Simulation summary

Task: estimate the DFT-r2SCAN result for half-Heusler BiPtLu.
Answer: ΔH<sub>f</sub> -1.10 eV/atom

Task: estimate the revPBE+D3 result for Pd3Pb (Pm-3m).
Answer: average volume per atom 16.3 Å3/atom
Experimentally, it has a volume of 16.16 Å³/atom (diffraction).

Q: What does optB88-vdW give for Ir<sub>2</sub>Nd (Fd-3m, cubic)?
A: The ΔH<sub>f</sub> is -0.77 eV/atom.
In experiments on it, the formation enthalpy is -203 kJ/mol, or -0.701 eV per atom (give or take 0.016, by direct synthesis calorimetry).

Task: estimate the vdW-DF3-opt2 result for CdSiO3 (P21/c).
Answer: average volume per atom 12.8 Å3/atom
When it is measured, the volume is 12.62 Å³/atom (293 K, diffraction).

Q: What does r2SCANh give for In<sub>2</sub>Ba<sub>2</sub>Se<sub>5</sub> (Pbca, orthorhombic)?
A: The cell parameter a is 12.346 Å, the unit cell dimension b is 13.782 Å and the c-axis lattice parameter is 13.313 Å.
In experiments on it, a = 12.225, b = 13.657, c = 13.182 Å (diffraction, on the paper's own axes).

Q: What does LC-ωPBE give for Cd<sub>4</sub>P<sub>2</sub>I<sub>3</sub> (Pbca, orthorhombic) (on the r2SCAN+rVV10 structure)?
A: The calculated E<sub>g</sub> is 7.08 eV.

Q: What does RPBE give for zircon-type lutetium vanadate (I4<sub>1</sub>/amd, tetragonal)?
A: The ΔH<sub>f</sub> is -2.84 eV/atom.

Task: estimate the BEEF-vdW, Reuss's bound, as under hydrostatic pressure result for Al2W3O12 (Pbcn).
Answer: bulk modulus K 56 GPa

Task: estimate the vdW-DF3-opt2 result for calcium iridate (CaIrO<sub>3</sub>) (Cmcm, orthorhombic).
Answer: elastic stiffness constant C<sub>33</sub> 345 GPa, elastic stiffness constant C<sub>44</sub> 66.4 GPa and elastic stiffness constant C<sub>66</sub> 75.1 GPa

Task: estimate the B3LYP result for fcc calcium metal.
Answer: orientation-averaged shear modulus G 9.64 GPa, Young's modulus (isotropic average) 24.1 GPa, isotropic Poisson's ratio 0.252, elastic stiffness constant C<sub>11</sub> 22.3 GPa, elastic stiffness constant C<sub>12</sub> 13.2 GPa and elastic stiffness constant C<sub>13</sub> 13.2 GPa
Measurements on Ca (Fm-3m) find a shear modulus of 7.9 GPa, a Young's modulus of 19.6 GPa (α (Cu type, fcc), 348 K), a Poisson's ratio of 0.31 (fcc, polycrystal, derived from measured elastic moduli), a C11 of 27.8 GPa (inelastic neutron scattering) and a C12 of 18.2 GPa.

Task: estimate the PBE+D3 result for rock-salt europium monotelluride (remark: the same as its TO mode, since it is a metal in this method).
Answer: ω<sub>LO</sub>(Γ) 122 1/cm
As measured, EuTe (phase not stated) has a zone-centre LO phonon of 145 cm⁻¹ (1.8 K, resonant Raman scattering).

Q: What does r2SCAN0 give for hexagonal lanthanum sesquioxide?
A: The average volume per atom is 16.3 Å3/atom.
When La2O3 (Ia-3) is measured, the volume is 18.62 Å³/atom (diffraction).

Q: What does DFT-r2SCAN give for iron monoaluminide (FeAl) (Pm-3m, cubic)?
A: The average volume per atom is 12.6 Å3/atom.
As measured, it has a volume of 12.32 Å³/atom (diffraction).

Q: What does CAM-B3LYP give for thallium vanadium sulfide (Tl<sub>3</sub>VS<sub>4</sub>) (I-43m, cubic) (on the r2SCAN+rVV10 structure)?
A: The calculated smallest valence-to-conduction band separation at the same k-point is 5.44 eV.
Experimentally, Tl3VS4 (I-43m) has a band gap of 1.8 eV.

Task: estimate the CAM-B3LYP result for chalcopyrite lithium gallium ditelluride (on the r2SCAN+rVV10 structure).
Answer: calculated E<sub>g</sub> 5.02 eV
Experiment gives LiGaTe2 (I-42d) a band gap of 2.41 eV.

Q: What does revTPSS give for chromium gallium carbide (Cr<sub>2</sub>GaC) (P6<sub>3</sub>/mmc, hexagonal)?
A: The spin magnetic moment μ<sub>S</sub> on the chromium atom is 0.77 μ_B.

Q: What does r2SCANh give for Ir3Ge7-type trimolybdenum heptaantimonide?
A: The ΔH<sub>f</sub> is -0.01 eV/atom.

Q: What does vdW-DF2 give for half-Heusler niobium iron antimonide?
A: The longitudinal sound velocity is 5.26 km s⁻¹, the shear-wave speed is 2.84 km s⁻¹ and the Debye temperature is 352 K.
Experimentally, it has a Debye temperature of 375 K (polycrystal, calorimetric, C/T vs T² fit below 11 K).

Q: What does PBE0 give for SnBa<sub>2</sub>CsS<sub>4</sub>Cl (P2<sub>1</sub>/c, monoclinic) (on the r2SCAN+rVV10 structure)?
A: The calculated E<sub>g</sub> is 4.48 eV.
Measurements on SnBa2CsS4Cl (α, monoclinic) find a band gap of 2.6 eV.

Q: What does revPBE+D3 give for rock-salt caesium hydride?
A: The elastic stiffness constant C<sub>33</sub> is 22.0 GPa, the elastic stiffness constant C<sub>44</sub> is 5.7 GPa and the elastic stiffness constant C<sub>66</sub> is 5.7 GPa.

Q: What does r2SCAN+rVV10, corrected for spin-orbit coupling give for tetragonal BiOBr (P4/nmm)?
A: The ΔH<sub>f</sub> is -1.14 eV/atom.
Measurements on BiOBr (P4/nmm) find a formation enthalpy of -297 kJ/mol.

Q: What does LAK give for B2 CoTi?
A: The average volume per atom is 14.2 Å3/atom.

Task: estimate the DFT-PBEsol result for NaI (Fm-3m).
Answer: longitudinal sound velocity 2.78 km s⁻¹, shear-wave speed 1.56 km s⁻¹ and Debye temperature 159 K
Measurements on NaI (Fm-3m) find a longitudinal speed of sound of 2.731 km/s (NaCl structure, polycrystal, derived from elastic constants and density, VRH average), a transverse speed of sound of 1.518 km/s (NaCl structure, polycrystal, derived from elastic constants and density, VRH average) and a Debye temperature of 164 K (calorimetric, near 0 K, from T^3 law).

Task: estimate the DFT-PBEsol result for orthorhombic molybdenum hemicarbide.
Answer: cell parameter a 4.705 Å, unit cell dimension b 6.009 Å and c-axis lattice parameter 5.177 Å
When it is measured, a = 4.737, b = 6.032, c = 5.202 Å (powder XRD, on the paper's own axes).

Task: estimate the MS2 result for half-Heusler SnPtHf.
Answer: average volume per atom 20.8 Å3/atom
In the lab, SnPtHf (F-43m) shows a volume of 20.94 Å³/atom (diffraction).

Task: estimate the vdW-DF-cx result for Cr<sub>5</sub>Ge<sub>3</sub> (I4/mcm, tetragonal).
Answer: ΔH<sub>f</sub> -0.03 eV/atom

Task: estimate the DFT-r2SCAN result for Sr2CaWO6 (P21/c).
Answer: average volume per atom 13.8 Å3/atom
Measurements on it find a volume of 13.84 Å³/atom (293 K, diffraction).

Q: What does r2SCANh give for PdGa (P213)?
A: The ΔH<sub>f</sub> is -0.72 eV/atom.
Experimentally, PdGa (P213) has a formation enthalpy of -143 kJ/mol (give or take 0.024, by high-temperature direct synthesis calorimetry).

Q: What does BEEF-vdW give for caesium bismuth telluride (CsBi<sub>4</sub>Te<sub>6</sub>) (C2/m, monoclinic)?
A: The average volume per atom is 40.0 Å3/atom.
Experiment gives it a volume of 36.49 Å³/atom (293 K, diffraction).

Task: estimate the DFT-HSE06 result for zinc-blende copper monoiodide.
Answer: orientation-averaged shear modulus G 14.4 GPa, Young's modulus (isotropic average) 38.2 GPa, isotropic Poisson's ratio 0.326, elastic stiffness constant C<sub>11</sub> 47.9 GPa, elastic stiffness constant C<sub>12</sub> 31.0 GPa and elastic stiffness constant C<sub>13</sub> 31.0 GPa
When it is measured, the C11 is 45.1 GPa (sphalerite) and the C12 is 30.7 GPa (sphalerite).

Task: estimate the DFT-HSE06 result for beryllonite (sodium beryllium phosphate).
Answer: average volume per atom 10.8 Å3/atom
Experiment gives it a volume of 10.74 Å³/atom (diffraction).

Task: estimate the PBE0 result for ScGdS<sub>3</sub> (Pnma, orthorhombic).
Answer: ΔH<sub>f</sub> -2.23 eV/atom